First-principles data

1. Sc2YAl2N5 (R3m), +3% biaxial strain in the (0001) plane, other dimensions held: HISS calculated smallest direct gap 3.025 eV, energy relative to the unstrained cell 32.87 meV/atom, mean in-plane stress, positive in tension 15.58 GPa
2. Al$_{2}$SnSe (I-42d), same cell size and shape as Al$_{2}$SnTe: mTASK calculated smallest direct gap 1.748 eV
3. Na$_{2}$InGaH$_{4}$ (Amm2), ε_[001] = +2.4%, uniaxial: QSGW calculated smallest direct gap 2.273 eV
4. AsF$_{3}$ (Cmcm): r2SCANh calculated smallest direct gap 5.546 eV
5. double perovskite Ba$_{2}$InTaO$_{6}$: DFT-HSE06 calculated smallest direct gap 5.969 eV
6. corundum-type In$_{2}$O$_{3}$: DD-RSH-CAM+SOC calculated smallest direct gap 3.796 eV [measured: In2O3 (cubic, Ia-3): band gap = 2.8 eV]
7. MgZn$_{2}$O$_{3}$ (I-4m2), external pressure of 8 GPa: DFT-HSE06 calculated smallest direct gap 3.204 eV [measured: MgZn2O3 (alloy, P63mc): band gap = 3.99 eV (film, optical transmission)]
8. Ga$_{2}$TaAsO$_{8}$ (Cmmm): DFT-HSE06 calculated smallest direct gap 3.012 eV